DFT results

* Cd2SSe in P3m1, P3m1 order with 12% unlike pairs: PBEsol calculated density 5.263 g cm⁻³, nearest-neighbor distance averaged over all atoms 2.569 Å, a 4.217 Å, lattice parameter c 27.52 Å
* Al6N5As in P3m1: PBEsol calculated density 3.465 g cm⁻³, nearest-neighbor distance averaged over all atoms 1.937 Å, a 3.073 Å, lattice parameter c 17.99 Å, average As-site bond length (4 nearest neighbors) 2.940 Å
* NaClF2 in R-3m: PBEsol calculated density 2.537 g cm⁻³, nearest-neighbor distance averaged over all atoms 1.964 Å, a 5.136 Å, lattice parameter c 8.288 Å, average Cl-site bond length (2 nearest neighbors) 1.856 Å
* Bi2EuO4I in P4/mmm: PBE calculated density 8.143 g cm⁻³, nearest-neighbor distance averaged over all atoms 2.468 Å, a 3.981 Å, lattice parameter c 9.789 Å, average I-site bond length (20 nearest neighbors) 3.866 Å; vs measured: a = 3.932, c = 9.582 Å (diffraction)
* ilmenite-type ZnTiO3 in R-3: PBEsol calculated density 5.218 g cm⁻³, nearest-neighbor distance averaged over all atoms 1.902 Å, a 5.068 Å, lattice parameter c 13.84 Å, average Zn-site bond length (6 nearest neighbors) 2.120 Å; vs measured: density = 5.12 g/cm³ (298 K), a = 5.079, c = 13.927 Å (ilmenite)
* AlIn2Sb2As in P3m1: PBEsol calculated density 5.186 g cm⁻³, nearest-neighbor distance averaged over all atoms 2.660 Å, a 4.427 Å, lattice parameter c 10.85 Å, average Sb-site bond length (4 nearest neighbors) 2.734 Å
* VO2 in P21/c: PBE calculated density 4.899 g cm⁻³, nearest-neighbor distance averaged over all atoms 1.936 Å, a 4.786 Å, lattice constant b 4.825 Å, lattice parameter c 4.971 Å, β (conventional cell) 101.5 °; vs measured: density = 4.65 g/cm³ (specific gravity), a = 5.355, b = 4.525, c = 5.382 Å (monoclinic M1, single crystal, 300 K, single-crystal XRD, on the paper's own axes)
* rock-salt copper(I) chloride: PBEsol calculated density 5.246 g cm⁻³, nearest-neighbor distance averaged over all atoms 2.502 Å, a 5.005 Å, shortest Cu nearest-neighbor distance 2.502 Å; vs measured: CuCl (γ, zincblende, F-43m): density = 4.14 g/cm³